Relaxed structures from a DFT study of interstitial Pd in InSe (R3m)

They can include metastable forms and reference structures, such as a clean host or a free molecule. Learned potentials proposed many of the starting structures, and made any amorphous part.

A periodic cell (In24PdSe24), relaxed in r2SCAN+rVV10:
49
Lattice="-8.0384 2.3205 -8.4174 -2.0096 -8.1217 -8.4174 -10.048 1.1602 8.4174" pbc="T T T"
In -10.066 -5.823 -14.081
Se -10.058 -3.478 -12.858
Se -6.055 -5.868 -9.892
Se -8.102 -2.285 -9.874
Se -10.026 -5.791 -9.691
Se -12.061 -2.325 -9.693
In -7.97 -4.592 -8.548
In -16.064 -4.647 -8.429
In -12.059 -4.648 -8.44
In -10.026 -1.18 -8.445
Pd -6.014 -3.488 -7.058
In -16.05 -4.648 -5.65
In -12.043 -4.644 -5.667
In -14.064 -1.167 -5.653
In -10.017 -1.175 -5.651
In -7.959 -4.587 -5.55
In -4.082 -4.594 -5.559
In -6.038 -1.247 -5.563
Se -14.034 -5.808 -4.387
Se -10.011 -5.799 -4.419
Se -16.082 -2.324 -4.385
Se -12.044 -2.328 -4.4
Se -6.023 1.137 -4.426
Se -14.054 1.162 -4.403
Se -10.063 1.155 -4.397
Se -6.016 -5.859 -4.227
Se -8.095 -2.282 -4.219
Se -3.964 -2.285 -4.226
Se -14.017 -1.129 -1.464
Se -8.055 -4.654 -1.292
Se -12.067 -4.638 -1.257
Se -6.027 -1.173 -1.285
Se -2.02 -1.164 -1.272
Se -10.063 -1.144 -1.286
Se -16.076 2.311 -1.265
Se -12.055 2.305 -1.281
In -14.151 -3.453 -0.156
In -16.082 -0.079 -0.139
In -10.044 -3.464 -0.021
In -6.043 -3.493 -0.019
In -12.103 -0.024 -0.021
In -8.036 -0.005 -0.034
In -4.029 0.037 -0.037
In -0.016 -0.013 -0.013
In -8.019 -0.003 2.738
In -10.038 -3.46 2.755
In -12.088 -0.017 2.77
In -4.019 0.046 2.758
Se -10.032 -1.137 4.015

A periodic cell (In64PdSe64, charge +1, atomic moments summing to 0.7 μB), relaxed in r2SCAN+rVV10:
129
Lattice="-16.0767 0 0 -8.0384 -13.9229 0 -8.0384 -4.641 16.8348" pbc="T T T"
Pd -2.021 -1.16 1.373
In -24.057 -13.888 2.804
In -20.082 -13.916 2.76
In -16.097 -13.916 2.76
In -12.122 -13.885 2.805
In -22.095 -10.433 2.761
In -18.088 -10.441 2.762
In -14.083 -10.429 2.76
In -10.05 -10.432 2.758
In -20.1 -6.976 2.763
In -16.077 -6.977 2.761
In -12.059 -6.961 2.761
In -8.04 -6.961 2.76
In -18.09 -3.547 2.813
In -14.059 -3.485 2.759
In -10.05 -3.479 2.76
In -6.042 -3.485 2.759
Se -20.096 -11.602 4.034
Se -16.079 -11.601 4.034
Se -12.063 -11.583 4.034
Se -8.039 -11.586 4.035
Se -18.088 -8.122 4.036
Se -14.067 -8.119 4.037
Se -10.049 -8.121 4.03
Se -6.033 -8.121 4.036
Se -16.062 -4.652 4.036
Se -4.038 -4.65 4.038
Se -12.057 -4.642 4.032
Se -8.043 -4.642 4.031
Se -14.052 -1.167 4.034
Se -10.05 -1.163 4.037
Se -6.048 -1.165 4.034
Se -2.01 -1.159 4.066
Se -24.123 -13.926 7.123
Se -20.098 -13.924 7.125
Se -16.078 -13.924 7.124
Se -12.054 -13.926 7.123
Se -22.107 -10.442 7.123
Se -18.087 -10.442 7.122
Se -14.069 -10.442 7.123
Se -10.049 -10.441 7.127
Se -20.098 -6.962 7.123
Se -16.077 -6.961 7.123
Se -12.059 -6.963 7.121
Se -8.039 -6.963 7.121
Se -18.088 -3.474 7.125
Se -14.068 -3.482 7.128
Se -10.049 -3.482 7.123
Se -6.032 -3.482 7.128
In -22.107 -12.761 8.391
In -18.087 -12.761 8.392
In -14.069 -12.761 8.391
In -10.049 -12.759 8.397
In -20.096 -9.283 8.393
In -16.078 -9.283 8.393
In -12.061 -9.28 8.393
In -8.036 -9.28 8.394
In -18.087 -5.803 8.39
In -14.065 -5.806 8.392
In -10.048 -5.803 8.384
In -6.031 -5.806 8.393
In -16.076 -2.32 8.397
In -12.054 -2.32 8.392
In -8.043 -2.319 8.393
In -4.023 -2.32 8.397
In -28.131 -16.24 11.185
In -24.118 -16.239 11.184
In -20.095 -16.242 11.181
In -16.075 -16.242 11.181
In -26.125 -12.765 11.184
In -22.109 -12.762 11.18
In -18.085 -12.761 11.18
In -14.063 -12.763 11.18
In -24.114 -9.283 11.181
In -20.095 -9.282 11.179
In -16.076 -9.282 11.18
In -12.057 -9.283 11.18
In -22.105 -5.8 11.18
In -18.086 -5.797 11.181
In -14.065 -5.801 11.18
In -10.046 -5.802 11.17
Se -20.096 -13.923 12.448
Se -16.075 -13.923 12.448
Se -18.085 -10.443 12.45
Se -14.066 -10.443 12.45
Se -10.047 -10.443 12.45
Se -20.095 -6.961 12.447
Se -16.075 -6.96 12.447
Se -14.067 -3.481 12.447
Se -6.027 -3.481 12.449
Se -24.114 -13.923 12.453
Se -12.056 -13.922 12.454
Se -22.104 -10.443 12.45
Se -12.05 -6.958 12.452
Se -8.042 -6.959 12.452
Se -18.085 -3.48 12.452
Se -10.047 -3.488 12.451
Se -28.136 -16.244 15.536
Se -24.121 -16.243 15.536
Se -20.104 -16.221 15.532
Se -16.079 -16.223 15.534
Se -26.129 -12.763 15.538
Se -22.108 -12.76 15.534
Se -18.09 -12.762 15.538
Se -14.071 -12.761 15.535
Se -24.104 -9.293 15.535
Se -20.097 -9.286 15.538
Se -16.084 -9.285 15.538
Se -12.077 -9.291 15.536
Se -22.092 -5.813 15.537
Se -18.089 -5.804 15.534
Se -14.088 -5.81 15.535
Se -10.052 -5.803 15.507
In -32.097 -18.529 16.757
In -20.16 -18.526 16.756
In -26.129 -15.082 16.809
In -22.124 -15.071 16.809
In -18.091 -15.072 16.812
In -14.056 -15.073 16.81
In -24.117 -11.617 16.81
In -20.099 -11.604 16.81
In -16.08 -11.603 16.809
In -12.063 -11.616 16.812
In -26.128 -8.193 16.764
In -22.098 -8.131 16.812
In -18.09 -8.122 16.809
In -14.083 -8.128 16.812
In -20.083 -4.635 16.809
In -16.095 -4.635 16.81

A periodic cell (In64PdSe64, charge +1, atomic moments summing to 0.7 μB), relaxed in r2SCAN+rVV10:
129
Lattice="-16.0767 0 0 -8.0384 -13.9229 0 -8.0384 -4.641 16.8348" pbc="T T T"
In -14.062 -10.444 2.748
In -24.108 -13.92 2.768
In -20.095 -13.92 2.767
In -16.071 -13.922 2.769
In -12.056 -13.921 2.768
In -22.103 -10.439 2.767
In -18.081 -10.439 2.766
In -10.044 -10.438 2.766
In -20.095 -6.956 2.775
In -16.076 -6.959 2.767
In -12.05 -6.959 2.768
In -8.038 -6.955 2.774
In -18.086 -3.48 2.768
In -14.063 -3.477 2.767
In -10.044 -3.48 2.768
In -6.03 -3.479 2.774
Se -20.091 -11.599 4.039
Se -16.068 -11.598 4.04
Se -12.059 -11.598 4.04
Se -8.037 -11.6 4.04
Se -18.084 -8.122 4.042
Se -14.064 -8.129 4.035
Se -10.046 -8.122 4.046
Se -6.029 -8.121 4.042
Se -16.074 -4.642 4.041
Se -12.056 -4.641 4.041
Se -8.04 -4.639 4.05
Se -4.018 -4.638 4.047
Se -14.064 -1.16 4.044
Se -10.047 -1.158 4.039
Se -6.027 -1.159 4.046
Se -2.006 -1.158 4.039
Se -16.098 -13.951 7.116
Se -24.107 -13.929 7.112
Se -20.096 -13.93 7.111
Se -12.035 -13.946 7.115
Se -22.11 -10.453 7.1
Se -18.119 -10.456 7.118
Se -10.023 -10.459 7.114
Se -14.074 -10.444 7.119
Se -20.1 -6.962 7.109
Se -8.036 -6.964 7.109
Se -16.084 -6.934 7.119
Se -12.051 -6.936 7.115
Se -18.081 -3.479 7.101
Se -14.063 -3.481 7.115
Se -10.052 -3.484 7.101
Se -6.028 -3.491 7.113
In -14.066 -12.855 8.347
In -16.154 -9.242 8.348
In -11.981 -9.241 8.346
In -26.106 -12.778 8.397
In -22.101 -12.765 8.391
In -18.099 -12.776 8.397
In -24.089 -9.274 8.391
In -20.129 -9.273 8.39
In -18.111 -5.781 8.392
In -14.064 -5.786 8.398
In -10.023 -5.785 8.392
In -6.029 -5.807 8.392
In -20.09 -2.353 8.394
In -8.042 -2.357 8.393
In -16.074 -2.323 8.392
In -12.052 -2.322 8.392
Pd -14.057 -10.448 9.79
In -28.123 -16.278 11.186
In -16.077 -16.274 11.184
In -24.112 -16.242 11.185
In -20.089 -16.239 11.185
In -14.062 -12.851 11.228
In -26.104 -12.775 11.184
In -22.098 -12.761 11.185
In -18.095 -12.77 11.182
In -24.079 -9.271 11.182
In -20.12 -9.269 11.182
In -16.151 -9.236 11.224
In -11.979 -9.24 11.229
In -22.101 -5.804 11.186
In -18.107 -5.782 11.184
In -14.065 -5.784 11.183
In -10.019 -5.781 11.183
Se -24.104 -13.925 12.466
Se -20.094 -13.923 12.466
Se -16.093 -13.946 12.461
Se -12.034 -13.948 12.462
Se -10.015 -10.453 12.458
Se -22.1 -10.449 12.474
Se -18.112 -10.45 12.46
Se -14.068 -10.444 12.457
Se -20.096 -6.961 12.467
Se -8.032 -6.962 12.466
Se -16.083 -6.935 12.461
Se -12.047 -6.935 12.459
Se -18.076 -3.48 12.477
Se -14.062 -3.475 12.463
Se -10.05 -3.478 12.475
Se -6.026 -3.488 12.466
Se -28.134 -16.245 15.536
Se -24.117 -16.248 15.531
Se -20.091 -16.249 15.529
Se -16.077 -16.245 15.536
Se -26.127 -12.764 15.539
Se -22.105 -12.763 15.536
Se -18.087 -12.765 15.537
Se -14.07 -12.759 15.546
Se -24.115 -9.286 15.538
Se -20.096 -9.286 15.537
Se -16.075 -9.286 15.54
Se -12.064 -9.286 15.543
Se -22.106 -5.804 15.535
Se -18.087 -5.803 15.54
Se -14.068 -5.804 15.539
Se -10.048 -5.804 15.54
In -26.121 -15.087 16.808
In -22.102 -15.088 16.794
In -18.086 -15.086 16.809
In -14.066 -15.089 16.809
In -24.113 -11.604 16.809
In -20.095 -11.603 16.811
In -16.083 -11.602 16.818
In -12.055 -11.604 16.819
In -22.104 -8.121 16.81
In -18.089 -8.122 16.81
In -14.07 -8.119 16.817
In -10.045 -8.123 16.81
In -20.099 -4.643 16.81
In -16.076 -4.641 16.812
In -12.056 -4.64 16.811
In -8.035 -4.642 16.811

A periodic cell (In24PdSe24, charge +2), relaxed in HSE06:
49
Lattice="-8.0384 2.3205 -8.4174 -2.0096 -8.1217 -8.4174 -10.048 1.1602 8.4174" pbc="T T T"
In -10.065 -5.817 -14.078
Se -10.034 -3.498 -12.821
Se -10.04 -5.794 -9.711
Se -6.047 -5.836 -9.692
Se -12.063 -2.292 -9.723
Se -8.066 -2.332 -9.695
In -8.047 -4.652 -8.437
In -16.08 -4.611 -8.449
In -12.019 -4.594 -8.449
In -10.077 -1.152 -8.433
In -8.048 -4.655 -5.65
In -16.08 -4.618 -5.665
In -12.024 -4.599 -5.658
In -14.08 -1.172 -5.668
In -4.029 -4.735 -5.596
In -10.082 -1.151 -5.646
In -6.112 -1.122 -5.599
In -12.068 2.254 -5.649
Se -6.044 -5.852 -4.406
Se -14.052 -5.773 -4.427
Se -10.051 -5.809 -4.392
Se -16.074 -2.322 -4.379
Se -12.076 -2.306 -4.373
Se -8.067 -2.334 -4.395
Se -4.018 -2.324 -4.442
Se -14.074 1.126 -4.374
Se -10.041 1.153 -4.378
Se -6.022 1.176 -4.397
Se -12.047 -4.653 -1.288
Se -8.045 -4.636 -1.316
Se -10.017 -1.157 -1.28
Se -6.023 -1.178 -1.311
Se -2.019 -1.168 -1.291
Se -16.076 2.341 -1.29
Se -12.039 2.366 -1.271
Se -14.061 -1.155 -1.244
In -14.072 -3.571 -0.09
In -16.158 0.046 -0.087
In -11.977 0.057 -0.091
In -10.035 -3.486 -0.032
In -6.045 -3.487 -0.038
In -4.035 -0.05 -0.019
In -7.997 0.013 -0.036
In -0.019 -0.013 -0.026
Pd -14.075 -1.168 1.363
In -10.034 -3.5 2.75
In -11.976 0.041 2.812
In -7.999 0.003 2.755
Se -10.018 -1.176 4

A periodic cell (In24PdSe24, charge +1, net moment 1 μB), relaxed in HSE06:
49
Lattice="-8.0384 2.3205 -8.4174 -2.0096 -8.1217 -8.4174 -10.048 1.1602 8.4174" pbc="T T T"
In -10.051 -5.808 -14.08
Se -10.03 -3.495 -12.809
Se -10.046 -5.8 -9.701
Se -6.049 -5.827 -9.707
Se -12.064 -2.304 -9.714
Se -8.066 -2.334 -9.709
In -4.025 -4.731 -8.488
In -6.11 -1.12 -8.487
In -16.081 -4.63 -8.445
In -12.041 -4.614 -8.446
In -8.043 -4.648 -8.439
In -10.066 -1.161 -8.436
In -16.077 -4.632 -5.665
In -12.041 -4.616 -5.661
In -8.04 -4.647 -5.657
In -14.072 -1.167 -5.669
In -10.067 -1.159 -5.651
In -4.026 -4.733 -5.615
In -6.107 -1.124 -5.618
Se -14.056 -5.775 -4.403
Se -10.046 -5.806 -4.405
Se -6.045 -5.836 -4.393
Se -16.074 -2.321 -4.397
Se -12.067 -2.312 -4.385
Se -8.06 -2.334 -4.386
Se -4.013 -2.324 -4.415
Se -14.067 1.138 -4.386
Se -10.037 1.157 -4.395
Se -6.021 1.174 -4.391
Se -12.046 -4.652 -1.297
Se -8.047 -4.641 -1.293
Se -14.065 -1.159 -1.27
Se -10.026 -1.161 -1.292
Se -6.024 -1.171 -1.299
Se -2.015 -1.166 -1.282
Se -16.076 2.337 -1.298
Se -12.049 2.355 -1.29
In -11.984 0.052 -0.07
In -10.047 -3.479 -0.027
In -6.039 -3.484 -0.033
In -8.016 0.002 -0.031
In -4.03 -0.028 -0.02
Pd -14.071 -1.168 1.364
In -10.043 -3.487 2.753
In -11.979 0.042 2.8
In -8.014 -0.002 2.754
In -4.025 -0.038 2.763
Se -10.019 -1.172 4.019
In -10.055 1.154 8.39

A periodic cell (In24PdSe24), relaxed in HSE06:
49
Lattice="-8.0384 2.3205 -8.4174 -2.0096 -8.1217 -8.4174 -10.048 1.1602 8.4174" pbc="T T T"
In -10.028 -5.79 -14.085
Se -10.026 -3.487 -12.799
Se -10.059 -5.803 -9.685
Se -6.053 -5.807 -9.727
Se -12.057 -2.314 -9.7
Se -8.069 -2.337 -9.74
In -4.023 -4.721 -8.463
In -6.105 -1.143 -8.469
In -16.076 -4.654 -8.44
In -12.076 -4.638 -8.447
In -8.038 -4.636 -8.447
In -10.044 -1.17 -8.436
In -16.07 -4.655 -5.661
In -12.062 -4.638 -5.663
In -8.025 -4.633 -5.665
In -14.061 -1.157 -5.667
In -4.028 -4.725 -5.632
In -10.043 -1.167 -5.65
In -6.091 -1.14 -5.636
Se -14.058 -5.783 -4.38
Se -10.042 -5.803 -4.424
Se -6.052 -5.807 -4.366
Se -16.073 -2.323 -4.422
Se -12.059 -2.32 -4.4
Se -8.048 -2.335 -4.37
Se -3.995 -2.323 -4.369
Se -14.052 1.155 -4.404
Se -10.029 1.167 -4.416
Se -6.02 1.167 -4.391
Se -12.046 -4.65 -1.308
Se -8.049 -4.644 -1.263
Se -14.066 -1.161 -1.312
Se -10.044 -1.169 -1.299
Se -6.022 -1.163 -1.282
Se -2.013 -1.165 -1.269
Se -16.067 2.326 -1.303
Se -12.064 2.339 -1.313
In -10.064 -3.477 -0.024
In -6.029 -3.482 -0.028
In -12.012 0.041 -0.044
In -8.041 -0.011 -0.03
In -4.021 0.009 -0.022
Pd -14.107 -1.192 1.38
In -10.055 -3.471 2.756
In -11.995 0.037 2.768
In -8.03 -0.009 2.754
In -4.012 0.013 2.762
Se -10.026 -1.164 4.032
In -10.035 1.157 8.383

A periodic cell (In24PdSe24, charge +2), relaxed in DD-RSH-CAM with forces of up to 0.12 eV/Å left:
49
Lattice="-8.0384 2.3205 -8.4174 -2.0096 -8.1217 -8.4174 -10.048 1.1602 8.4174" pbc="T T T"
In -10.063 -5.817 -14.069
Se -10.033 -3.499 -12.809
Se -10.041 -5.794 -9.721
Se -6.048 -5.836 -9.703
Se -12.063 -2.291 -9.734
Se -8.066 -2.332 -9.707
In -16.081 -4.61 -8.459
In -12.02 -4.594 -8.459
In -8.047 -4.651 -8.446
In -10.076 -1.152 -8.442
In -16.08 -4.618 -5.655
In -14.08 -1.172 -5.659
In -8.049 -4.656 -5.64
In -4.029 -4.736 -5.588
In -12.025 -4.599 -5.649
In -10.081 -1.152 -5.636
In -6.113 -1.121 -5.591
In -12.068 2.254 -5.64
Se -6.044 -5.852 -4.395
Se -14.052 -5.772 -4.416
Se -10.052 -5.81 -4.382
Se -16.073 -2.322 -4.367
Se -12.076 -2.306 -4.362
Se -8.067 -2.335 -4.383
Se -4.018 -2.325 -4.442
Se -14.074 1.125 -4.363
Se -10.04 1.153 -4.368
Se -6.021 1.177 -4.385
Se -12.046 -4.654 -1.3
Se -8.045 -4.636 -1.328
Se -10.016 -1.158 -1.291
Se -6.022 -1.178 -1.321
Se -2.019 -1.168 -1.302
Se -16.076 2.342 -1.302
Se -12.04 2.367 -1.283
Se -14.061 -1.154 -1.244
In -14.072 -3.572 -0.099
In -16.16 0.047 -0.095
In -11.976 0.058 -0.099
In -10.035 -3.486 -0.042
In -6.045 -3.487 -0.048
In -7.998 0.012 -0.046
In -4.035 -0.049 -0.028
Pd -14.075 -1.168 1.363
In -10.033 -3.501 2.76
In -11.975 0.041 2.821
In -8 0.002 2.765
Se -10.017 -1.177 4.012
In -10.066 1.148 8.382

A periodic cell (In24PdSe24, charge +1, net moment 1 μB), relaxed in DD-RSH-CAM:
49
Lattice="-8.0384 2.3205 -8.4174 -2.0096 -8.1217 -8.4174 -10.048 1.1602 8.4174" pbc="T T T"
In -10.05 -5.809 -14.071
Se -10.03 -3.496 -12.799
Se -10.047 -5.8 -9.711
Se -6.05 -5.828 -9.717
Se -12.064 -2.304 -9.725
Se -8.067 -2.334 -9.719
In -16.081 -4.63 -8.454
In -12.04 -4.613 -8.456
In -8.043 -4.648 -8.448
In -10.068 -1.16 -8.445
In -16.076 -4.631 -5.655
In -12.041 -4.615 -5.652
In -14.072 -1.167 -5.66
In -4.025 -4.733 -5.604
In -8.04 -4.648 -5.648
In -10.067 -1.158 -5.642
In -6.107 -1.124 -5.607
In -12.063 2.281 -5.645
Se -14.055 -5.774 -4.393
Se -10.046 -5.806 -4.395
Se -6.045 -5.837 -4.383
Se -16.073 -2.321 -4.386
Se -12.067 -2.312 -4.375
Se -8.061 -2.334 -4.376
Se -4.014 -2.324 -4.412
Se -14.067 1.137 -4.376
Se -10.037 1.157 -4.384
Se -6.021 1.174 -4.38
Se -12.046 -4.652 -1.307
Se -8.047 -4.641 -1.304
Se -14.066 -1.159 -1.273
Se -10.026 -1.161 -1.302
Se -6.025 -1.171 -1.31
Se -2.016 -1.166 -1.292
Se -16.077 2.338 -1.309
Se -12.049 2.356 -1.3
In -14.073 -3.571 -0.081
In -16.157 0.04 -0.08
In -11.985 0.052 -0.081
In -10.047 -3.479 -0.036
In -6.04 -3.484 -0.042
In -8.015 0.003 -0.04
In -4.031 -0.029 -0.029
Pd -14.07 -1.168 1.364
In -10.042 -3.488 2.762
In -11.979 0.042 2.81
In -8.013 -0.003 2.763
Se -10.018 -1.172 4.029
In -10.055 1.154 8.381

A periodic cell (In24PdSe24), relaxed in DD-RSH-CAM:
49
Lattice="-8.0384 2.3205 -8.4174 -2.0096 -8.1217 -8.4174 -10.048 1.1602 8.4174" pbc="T T T"
In -10.028 -5.79 -14.075
Se -10.026 -3.487 -12.788
Se -8.07 -2.337 -9.751
Se -10.059 -5.803 -9.696
Se -6.053 -5.807 -9.738
Se -12.057 -2.314 -9.711
In -4.023 -4.721 -8.472
In -12.076 -4.638 -8.456
In -8.038 -4.636 -8.457
In -6.105 -1.143 -8.478
In -16.076 -4.654 -8.449
In -10.044 -1.17 -8.445
In -16.07 -4.655 -5.651
In -12.062 -4.638 -5.653
In -8.025 -4.633 -5.656
In -14.061 -1.157 -5.657
In -4.028 -4.725 -5.622
In -10.043 -1.167 -5.64
In -6.091 -1.14 -5.626
Se -14.058 -5.783 -4.369
Se -10.042 -5.803 -4.414
Se -6.052 -5.807 -4.355
Se -16.073 -2.323 -4.411
Se -12.059 -2.32 -4.389
Se -8.048 -2.335 -4.359
Se -3.995 -2.323 -4.358
Se -14.052 1.155 -4.393
Se -10.029 1.167 -4.405
Se -6.02 1.167 -4.38
Se -12.046 -4.65 -1.319
Se -8.049 -4.644 -1.274
Se -14.066 -1.161 -1.323
Se -10.044 -1.169 -1.31
Se -6.022 -1.162 -1.293
Se -2.013 -1.165 -1.28
Se -16.067 2.326 -1.314
Se -12.064 2.339 -1.324
In -12.013 0.041 -0.054
In -10.064 -3.477 -0.033
In -6.029 -3.482 -0.037
In -8.041 -0.011 -0.04
In -4.021 0.009 -0.031
Pd -14.107 -1.192 1.38
In -10.055 -3.471 2.765
In -11.995 0.037 2.777
In -8.03 -0.009 2.764
In -4.011 0.013 2.772
Se -10.026 -1.164 4.042
In -10.035 1.157 8.374
